First-principles data

- MgZn<sub>2</sub>O<sub>3</sub> [P3m1], constrained to the CdZn<sub>2</sub>O<sub>3</sub> lattice: DFT-PBEsol mean nearest-neighbour distance 2.033 Å, Mg-site bond length averaged over the 4 nearest neighbours 2.039 Å
- Ba<sub>2</sub>SrSi<sub>6</sub>N<sub>2</sub>O<sub>12</sub> [P3], 6 GPa: DFT-PBEsol electron effective mass 0.50 mₑ
- Zr<sub>2</sub>As<sub>3</sub>PS<sub>12</sub> [Pm], shear strain of +1.5% between the [001] and [010] directions: DFT (LDA) electron effective mass 0.75 mₑ
- HfO<sub>2</sub> [P4<sub>2</sub>/nmc], shear strain of +3% between the [100] and [001] directions: SCAN E<sub>strain</sub> -0.008 meV atom⁻¹, shear stress σ<sub>s</sub> 0.371 GPa
- HfTi2VS8 [Pmmm]: DFT-PBE net magnetic moment μ 0.1 μB per atom
- 15R-ZnS [R3m]: DFT-PBEsol average volume per atom 19 Å^3/atom [observed: volume = 19.85 Å³/atom (15-layer polytype, diffraction)]
- MnP-type NiSi, -3% biaxial (001) strain at constant perpendicular cell length: DFT-PBE N(E) within ~0.2 eV of E<sub>F</sub> 0.283 states/eV per atom, average of the two in-plane principal stresses (tension taken as positive) -14.24 GPa
- ordered Sc<sub>0.6</sub>In<sub>0.2</sub>Al<sub>0.2</sub>N [Cm], +3.6% biaxial (100) strain at constant perpendicular cell length: DFT-PBE hole effective mass m<sub>h</sub>* harmonically averaged over directions 0.540 mₑ, E<sub>strain</sub> 38.76 meV atom⁻¹, average of the two in-plane principal stresses (tension taken as positive) 14.27 GPa
- ScBi [Fm-3m]: DFT-PBEsol B<sub>0</sub> 65 GPa
- W<sub>2</sub>PtNi [Pmmm]: DFT-PBE B<sub>0</sub> 274 GPa
- InBNP [P3m1]: DFT-PBE B<sub>0</sub> 125 GPa
- CoNiSi<sub>2</sub>Ge<sub>2</sub> [R-3m]: DFT-PBE average volume per atom 14 Å^3/atom
- ordered AgTa<sub>0.5</sub>Nb<sub>0.5</sub>O<sub>3</sub> [R3]: DFT-PBE hole effective mass m<sub>h</sub>* harmonically averaged over directions 1.826 mₑ
- GaAl2AsSb2 [P3m1]: SevenNet-0 (machine-learned potential) Hill shear modulus 19.67 GPa, VRH Young's modulus 52.14 GPa, elastic constant C<sub>11</sub> 76.49 GPa, elastic constant C<sub>12</sub> 35.97 GPa, elastic constant C<sub>13</sub> 34.00 GPa, elastic constant C<sub>33</sub> 87.67 GPa
- Al3AsSb2 [I-4m2]: WC (remark: without LO-TO splitting) highest Γ-point phonon frequency 350 1/cm
- Sr2HfNbO6 [P4/mmm]: BLYP average volume per atom 14 Å^3/atom